DFT-r2SCAN run on ThMgIr2H6 in R-3m finished: electron occupation of the 1s subshell per hydrogen atom = 1.2, H 1s-band center vs. VBM (occupied states) = -6.02 eV
r2SCAN+SOC run on KAcTe2 in R-3m finished: E_g (r2SCAN+SOC) = 1.93 eV
DFT-r2SCAN run on Cr2Mn3Al in P4/mmm finished: d ln μ/d ln V of the magnetic moment μ = 0.98, bulk modulus = 78.6 GPa
DFT-r2SCAN run on tetragonal pentavanadium trisilicide finished: cell volume per atom = 12.8 Å³ per atom [experimental value: volume = 13.21 Å³/atom (diffraction)]
DFT-r2SCAN run on GdCoAl4Si2 in P4/mmm finished: cell volume per atom = 16.7 Å³ per atom
DFT-r2SCAN run on La2AgN in Cmcm (remark: metallic, and in good metals electrons carry most of the heat) finished: bulk/shear modulus ratio = 2.34, speed of longitudinal sound waves = 3.95 km/s, transverse wave speed c_T = 2.06 km/s, mean sound velocity v_m = 2.31 km/s, characteristic Debye temperature Θ = 242 K, lower limit of lattice thermal conductivity = 0.56 W/m-K
DFT-r2SCAN run on NiAgSb2 in P-3m1 finished: Fermi-level DOS projected onto Ni 3d orbitals (per eV per Ni atom) = 0.33, Fermi-level DOS projected onto Ag 4d orbitals (per eV per Ag atom) = 0.054, Fermi-level DOS projected onto Sb 5s orbitals (per eV per Sb atom) = 0.053, Fermi-level DOS projected onto Sb 5p orbitals (per eV per Sb atom) = 0.33
DFT-r2SCAN run on KBi2SbO6 in R3 finished: theoretical minimum direct band gap = 3.33 eV, theoretical band gap in the presence of spin-orbit coupling = 2.45 eV
DFT-r2SCAN run on CrTi6S12 in C2/m finished: rigidity modulus = 41.7 GPa, Young's modulus (Y) = 99.0 GPa, negative ratio of transverse to axial strain = 0.19, ρ_calc = 3.40 g/cm3, bulk modulus = 48.3 GPa, universal anisotropy index A^U = 0.99
DFT-r2SCAN run on Sc2Ir5AlSi2 in P4/mbm finished: intraband plasma frequency = 4.44 eV, square root of the mean-square Fermi velocity = 6.69 ×10⁵ m/s, ρ_0 × λ = 17.6 ×10⁻¹⁶ Ω m², lowest free-carrier plasma energy = 1.77 eV, maximum plasma energy ħω_p = 7.28 eV, ρ × λ (best axis) = 6.85 ×10⁻¹⁶ Ω m²
DFT-HSE06 run on magnesium metastannate in I4/mcm finished: theoretical minimum direct band gap = 3.57 eV, theoretical band gap in the presence of spin-orbit coupling = 3.29 eV, theoretical smallest same-k valence-to-conduction gap with SOC = 3.57 eV [experimental value: MgSnO3 (phase not stated): optical gap = 3.38 eV (film, direct allowed, spray-deposited from 1:1 Mg:Sn solution, annealed at 500 C, Tauc plot)]
DFT-r2SCAN run on Tl3AgMo2O8 in P-3m1 finished: shortest Mo–O distance = 1.77 Å, shortest Ag–O distance = 2.49 Å, shortest Tl–O distance = 2.51 Å
r2SCAN+U run on Sr2ErCu2GaO7 in Ima2 finished: shortest Ga–O distance = 1.83 Å, shortest Cu–O distance = 1.92 Å, shortest Er–O distance = 2.29 Å, shortest Sr–O distance = 2.46 Å
DFT-r2SCAN run on La3RuGa2 in Pnma finished: V_zz(Ru) = 13.9 ×10²¹ V/m², EFG asymmetry (Ru) = 0.67, abs(C_Q) for Ru = 155 MHz, frequency of the uppermost Ru NQR line = 43.2 MHz
r2SCAN+rVV10 run on RbScAu2Sb2 in P-3m1 finished: reflectance at a wavelength of 450 nm = 36 %, reflectance at a wavelength of 550 nm = 49 %, reflectance at a wavelength of 633 nm = 47 %, reflectance at a wavelength of 650 nm = 45 %
DFT-r2SCAN run on ordered Sr0.5Ca0.5Cu2Ge in P-6m2 finished: average QTAIM charge of Sr = 1.37 e, average QTAIM charge of Ca = 1.41 e, average QTAIM charge of Cu = -0.37 e, average QTAIM charge of Ge = -0.65 e
DFT-HSE06 run on TiOBr in Pmmn finished: theoretical minimum direct band gap = 2.32 eV [experimental value: band gap = 2.0 eV (single crystal, transmittance edge)]
DFT-r2SCAN run on YNi2B2 in C2/c finished: V_zz(Y) = 6.45 ×10²¹ V/m², EFG asymmetry (Y) = 0.00, V_zz(Ni) = -2.42 ×10²¹ V/m², EFG asymmetry (Ni) = 0.94, abs(C_Q) for Ni = 9.47 MHz, frequency of the uppermost Ni NQR line = 5.38 MHz
r2SCAN shifted to the HSE06 gap run on PtRu2O6 in P-3m1 finished: refractive index at 589 nm (E ⊥ c) = 4.50, refractive index for 589 nm light polarised parallel to the c-axis = 3.73
r2SCAN+SOC run on CsGaHP3O10 in C2 finished: valence-band spin splitting = 1 meV, conduction-band spin splitting Δ_c = 0.00 meV
DFT-r2SCAN run on KPuO3Cl in P21/m finished: cell volume per atom = 20.1 Å³ per atom
r2SCAN+U run on Sr3Co2WO9 in C2/m finished: spin splitting between the valence band edges = 0.32 eV, E_CBM(opposite spin) − E_CBM = 0.42 eV
DFT-r2SCAN run on YRh2Zn2 in P4/mbm finished: colour parameter L* = 78, a* = 1, color parameter b* = 0.00, CIELAB chroma C* = 1
DFT-r2SCAN run on BaZn2 in C2/c finished: average Bader volume per Ba atom = 28.3 Å³, average Bader volume per Zn atom = 24.5 Å³